DFT results

Task: estimate the HSE06@PBE result for a CuPt-ordered GaP₀.₅As₀.₅(11-20) slab (6.0 Å film).
Answer: conduction band minimum below the vacuum level 4.6 eV

Q: What does HSE06@PBE give for the (010) surface of BaSnS2 in P21/c (12.5 Å film)?
A: The conduction band minimum below the vacuum level is 1.7 eV.

Task: estimate the DFT-PBE result for an isolated sheet of bismuth niobium carbide BiNbC₂ in #160 (1 layer) (remark: doubtful).
Answer: conduction band minimum below the vacuum level 5.0 eV

Q: What does revPBE give for a CdHgSSe(11-20) slab in #156 (4.2 Å film)?
A: The conduction band minimum below the vacuum level is 3.4 eV.

Q: What does HSE06@PBE give for an isolated sheet of Al₄TeSeS₂ (remark: doubtful)?
A: The conduction band minimum below the vacuum level is 3.6 eV.

Task: estimate the DFT-PBE result for the (001) surface of potassium fluoride KF in #225 (13.5 Å film).
Answer: conduction band minimum below the vacuum level 0.8 eV

Task: estimate the DFT-PBEsol result for the (100) surface of Al5P2As3 in I-4m2 (5.9 Å film).
Answer: conduction band minimum below the vacuum level 5.2 eV

Task: estimate the DFT-PBEsol result for a Ca₃Ag₃P₂As(10-10) slab in #189 (18.1 Å film).
Answer: conduction band minimum below the vacuum level 2.4 eV

Experimentally, GaSe (phase not stated) has an electron affinity of 3.35 eV.
Q: What does PBE+D4 give for an isolated sheet of beta-GaSe in #194 (3 layers)?
A: The conduction band minimum below the vacuum level is 4.2 eV.

Q: What does PBE+D3(BJ) give for an In₂Al₂N₃P(010) slab in #8 (8.8 Å film)?
A: The conduction band minimum below the vacuum level is 4.4 eV.

Q: What does DFT (LDA) give for an isolated sheet of molybdenum telluride MoTe₂?
A: The conduction band minimum below the vacuum level is 4.1 eV.

Task: estimate the DFT-r2SCAN result for an alpha-NaFeO2-type KBiS₂(11-20) slab (4.2 Å film).
Answer: conduction band minimum below the vacuum level 1.9 eV

In the lab, SnSe (orthorhombic (GeS-type, Pnma)) shows an electron affinity of 4.03 eV ((100) face, photoemission plus optical absorption).
Task: estimate the DFT-HSE06 result for a NaCl-type SnSe(001) slab (6.0 Å film).
Answer: conduction band minimum below the vacuum level 3.1 eV

Q: What does HSE06@PBE give for a sheet of SnPtS4 in C2/m (2 layers)?
A: The conduction band minimum below the vacuum level is 4.8 eV.

Q: What does r²SCAN+D3(BJ) give for an isolated sheet of BiSbSe₃ in #160 (2 layers) (remark: doubtful)?
A: The conduction band minimum below the vacuum level is 5.0 eV.

Q: What does PBE0@PBE give for the (11-20) surface of MgZnSe2 in P3m1 (6.2 Å film)?
A: The conduction band minimum below the vacuum level is 2.9 eV.